{"compound": "GaSb", "system": "biaxial ε_∥ = -2%, (001) plane", "method": "PET-OMat-S (machine-learned potential)", "lowest optical phonon frequency at Γ (imaginary shown as negative) [cm⁻¹]": 216.8, "mean phonon thermal conductivity κ_ph at a temperature of 300 K [W/(m K)]": 24.06, "basal-plane (⊥ c) lattice thermal conductivity at T = 300 K [W/(m K)]": 23.76, "c-axis κ_lat at 300 K [W/(m K)]": 24.66, "isotopically pure lattice thermal conductivity κ_pure at 300 K, averaged over x, y and z [W/(m K)]": 24.68, "measured": "unstrained GaSb (cubic, F-43m): thermal conductivity 0.33 W/(cm K) (300 K); unstrained GaSb (zincblende, F-43m): thermal conductivity 33 W/(m K) (298 K)"}
{"compound": "ThSiO₄", "space_group": "#141", "method": "DFT-r2SCAN", "a [Å]": 7.148, "lattice constant c [Å]": 6.335, "mass per unit volume [g/cm³]": 6.652, "average nearest-neighbor distance [Å]": 1.761, "average distance between Th and its 8 nearest neighbours [Å]": 2.421, "measured": "a = 7.133, c = 6.319 Å (thorite, X-ray diffraction), density 6.71 g/cm³ (α, zircon type (thorite), hydrothermal)"}
{"compound": "AuPt", "space_group": "#123", "system": "superlattice, 3/3 stacking", "method": "DFT-r2SCAN", "electron-phonon resistivity at 300 K [μΩ·cm]": 21.3, "measured": "Au0.5Pt0.5 (alloy): resistivity 43.5 μΩ cm (quenched single-phase solid solution, approximate maximum near 50% Au)"}
{"compound": "columbite-type SnO₂", "system": "shear strain of +1.8% between the [010] and [100] directions", "method": "DFT-HSE06", "calculated energy band gap [eV]": 3.15, "measured": "SnO2 (Pbcn): band gap 3.74 eV (film, optical transmission)"}
{"compound": "SrLiP", "space_group": "#187", "method": "DFT-PBEsol", "remark": "doubtful", "low-frequency dielectric constant": 20.6}
{"compound": "AuLaSe₂", "space_group": "#12", "system": "biaxial ε_∥ = -3%, (001) plane", "method": "DFT-HSE06", "calculated minimum vertical band gap [eV]": 1.894}
{"compound": "ordered CoAsSe₀.₂₅S₀.₇₅", "space_group": "#146", "method": "PBE0-1/3", "isotropic shear modulus μ (Hill approximation) [GPa]": 124.5, "polycrystalline Young's modulus (Hill) [GPa]": 286.7, "elastic stiffness constant C11 [GPa]": 301.5, "elastic stiffness constant C12 [GPa]": 53.57, "elastic stiffness constant C13 [GPa]": 61.53, "elastic stiffness constant C33 [GPa]": 277.1}
{"compound": "Mg3Zn2S3Se2", "space_group": "R3m", "system": "at 3 GPa", "method": "DFT-r2SCAN", "relative volume change [%]": -4.344}
{"compound": "cubic perovskite NbBaO₃", "space_group": "#221", "system": "pressure: 10 GPa", "method": "DFT-PBEsol", "calculated energy band gap [eV]": 0.00}
{"compound": "Mo₃S₃Se₂Te", "space_group": "#8", "method": "HSE06+D3(BJ)", "remark": "doubtful", "average electron effective mass [mₑ]": 0.50}
{"compound": "LaScSe2", "space_group": "R3m", "method": "PET-MAD-S 1.6 (machine-learned potential)", "isotropic shear modulus μ (Hill approximation) [GPa]": 40.17, "polycrystalline Young's modulus (Hill) [GPa]": 102.4, "elastic stiffness constant C11 [GPa]": 117.3, "elastic stiffness constant C12 [GPa]": 44.47, "elastic stiffness constant C13 [GPa]": 59.76, "elastic stiffness constant C33 [GPa]": 122.3}
{"compound": "As₄S₅", "space_group": "#4", "system": "in the P₄S₅ lattice", "method": "DD-RSH-CAM", "calculated energy band gap [eV]": 2.57}
{"compound": "CaCu4In", "space_group": "F-43m", "system": "+0.75% uniaxial strain along [001]", "method": "WC", "density of states N(E) averaged over approximately E_F ± 0.2 eV [states/eV per atom]": 0.484}
{"compound": "VAlSr₂O₆", "space_group": "#225", "method": "N12", "mean atomic volume [A^3/atom]": 10.7}
{"compound": "ordered Si₀.₁Ge₀.₉", "space_group": "#119", "system": "ε_[110] = -0.8%, uniaxial", "method": "DFT-PBEsol", "calculated minimum vertical band gap [eV]": 0.215}
{"compound": "A15 AuTa₃", "space_group": "#223", "method": "MACE-MPA-0 (machine-learned potential)", "lowest optical phonon frequency at Γ (imaginary shown as negative) [cm⁻¹]": 52.94}